First-principles data

DFT-PBE gives a sheet of BiSbTe3 (P2/m) (2 layers) an electron affinity χ of 4.34 eV.

DFT (LDA) gives a (001) slab of HfC (ca. 14 Å thick, outermost hafnium exchanged for niobium) a calculated bandgap energy of 0.00 eV.

PBE+D3(BJ) predicts that a 2D sheet of Ga3P3H2 (R3m, no. 160) (2L) has an energy of cleavage of 0.36 J m⁻².

DFT-r2SCAN predicts that a neutral C monovacancy (next to 3 Ti and 3 W) in WTi3C4 (R-3m, no. 166) (32-atom supercell, referenced to the pure elements) has a defect formation enthalpy ΔHf of 0.32 eV.

DFT-PBE gives Sn substituting for Ti in TiO2 (Pnma, no. 62) (1 in every 8 substituted) (remark: doubtful) a ΔE_sub of 4.97 eV.

DFT-PBEsol gives a neutral Pd monovacancy in orthorhombic PdSi (supercell size: 32 atoms) a DOS within ~0.4 eV of EF of 0.268 states/eV per atom.

SevenNet-0+D3(BJ) (machine-learned potential) predicts that neutral interstitial Te in Sb2SSeTe (R3m, no. 160) (35-atom supercell, referenced to the pure elements) has a defect formation enthalpy ΔHf of 1.33 eV.

DFT-PBE gives the Sc4YN5(100) surface (C2/m, no. 12) (4.7 Å slab) a surface energy of 3.03 J m⁻².

DFT (LDA) predicts that ZrPCl (P3m1, no. 156) (ε_biaxial = +0.8%, strain plane (0001)) has a calculated largest energy gap near the Fermi level of 1.699 eV and a calculated energy gap between occupied and unoccupied states of 1.699 eV.

Experimentally, Bi2O2Se (I4/mmm) has a = 3.88, c = 12.16 Å (tetragonal layered). DFT-PBE gives Bi2O2Se (I4/mmm, no. 139) an a-axis length of 3.927 Å and a cell length c of 12.40 Å.

DFT-r2SCAN gives SbGa2AlP4 (C2, no. 5) a DOS within ~0.4 eV of EF of 0.152 states/eV per atom.

DFT-r2SCAN gives In5P2AsSb2 (Cm, no. 8) a minimum interatomic distance of 2.566 Å.

DFT-PBE gives a neutral Mg monovacancy in MgCdSe2 (I-42d, no. 122) (supercell size: 32 atoms) (remark: doubtful) a net magnetic moment of the simulation cell (spin only) of 0.482 μ_B and a largest single-site spin moment (m_max) of 0.036 μ_B.

DFT-r2SCAN predicts that Pb substituting for In in InAlN2 (I-42d, no. 122) (1 in every 8 substituted) (remark: doubtful) has a net magnetic moment of the simulation cell (spin only) of 0.375 μ_B and a largest single-site spin moment (m_max) of 0.062 μ_B.

mBJ gives Mg6CdZnO8 (P4/mmm, no. 123) a calculated largest energy gap near the Fermi level of 3.192 eV and a calculated energy gap between occupied and unoccupied states of 3.192 eV.

DFT-PBEsol gives the Pd2GeSi(100) surface (Pmn21, no. 31) (3.5 Å slab) a mean nearest-neighbor separation of 2.331 Å, a z_max − z_min of the slab's atomic positions of 2.434 Å and a minimum interatomic distance of 2.272 Å.

DFT-PBE gives SnGeO4 (P2, no. 3) a formation energy of -1.47 eV/atom.

DFT-PBEsol predicts that the LaNiBN(100) surface (P4/nmm, no. 129) (5.6 Å slab) (remark: doubtful: it includes the strain energy of another functional's geometry) has a surface energy of 1.94 J m⁻².

In experiments on MgO (Fm-3m), the ionisation energy is 6.7 eV (MIES). DFT-PBEsol predicts that the B4 MgO(10-10) surface (8.6 Å slab) has an ionization potential of 5.50 eV.

PET-OMat-S (machine-learned potential) predicts that Zr substituting for Hf in HfO2 (P42/nmc, no. 137) (1 in every 8 substituted) has a ΔE_sub of 0.27 eV.

DFT-PBEsol predicts that the (111) surface of Au3Zn (Pm-3m) (9.3 Å film) (remark: doubtful) has a vacuum work function of 5.13 eV.

DFT-PBEsol gives neutral interstitial Ta in TaNbC2 (P-6m2, no. 187) (supercell size: 32 atoms) a maximum displacement of a host atom from its unrelaxed position of 0.172 Å.

HSE06@PBE predicts that a neutral Sn monovacancy in HfSn3S8 (R-3m, no. 166) (supercell size: 24 atoms) has a calculated largest energy gap near the Fermi level of 1.700 eV and a calculated energy gap between occupied and unoccupied states of 1.700 eV.

PBEsol+D3(BJ) gives a 2D sheet of Bi6TeS5Se3 a formation energy of -0.36 eV/atom.

optB88-vdW predicts that a 2D sheet of SnSb2Te4 (R-3m, no. 166) (1L) has an electron affinity χ of 4.47 eV.

DFT-PBEsol gives Ca3Ag3P2As (P-62m, no. 189) (remark: doubtful) an isotropic shear modulus μ (Hill approximation) of 45.93 GPa, an E_Hill of 114.5 GPa, an elastic stiffness coefficient c11 of 131.0 GPa, an elastic stiffness coefficient c12 of 40.49 GPa, an elastic stiffness coefficient c13 of 50.57 GPa and an elastic stiffness coefficient c33 of 134.6 GPa.

GFN1-xTB (tight binding) gives Cl substituting for Se (next to 1 Nb and 2 W) in NbWS2Se2 (Pmm2, no. 25) (12.5% Cl-doped) a DOS within ~0.4 eV of EF of 0.452 states/eV per atom.

r2SCAN+rVV10 gives a neutral Si monovacancy (next to 3 Co, 1 Ni and 6 Si) in TiCo2NiSi5 (Imm2, no. 44) (36-atom supercell, referenced to the pure elements) (remark: doubtful: it includes the strain energy of another functional's geometry) a defect formation enthalpy ΔHf of 2.55 eV.

As measured, bulk Bi2OS2 (tetragonal layered, CeOBiS2 type, P4/nmm) has a band gap of 0.99 eV (powder, diffuse reflectance). PBE+D3(BJ) gives a sheet of Bi2OS2 (P4/nmm) (1 layer) a calculated bandgap energy of 0.95 eV.

SevenNet-0 (machine-learned potential) gives a neutral Sn monovacancy in chalcopyrite MgSnP2 (32-atom supercell, referenced to the pure elements) a defect formation enthalpy ΔHf of 3.79 eV.

Experiment gives GeTe (R3m) an electron affinity of 4.2 eV (2e+20 carriers per cm³, from Al-Al2O3-GeTe junction, tunnelling). DFT-HSE06 predicts that the alpha-GeTe(11-20) surface (R3m, no. 160) (10.5 Å slab) has an electron affinity χ of 4.11 eV.

PW91 gives the Pb5S3Se2(010) surface (Immm, no. 71) (6.1 Å slab) an electron affinity χ of 2.93 eV.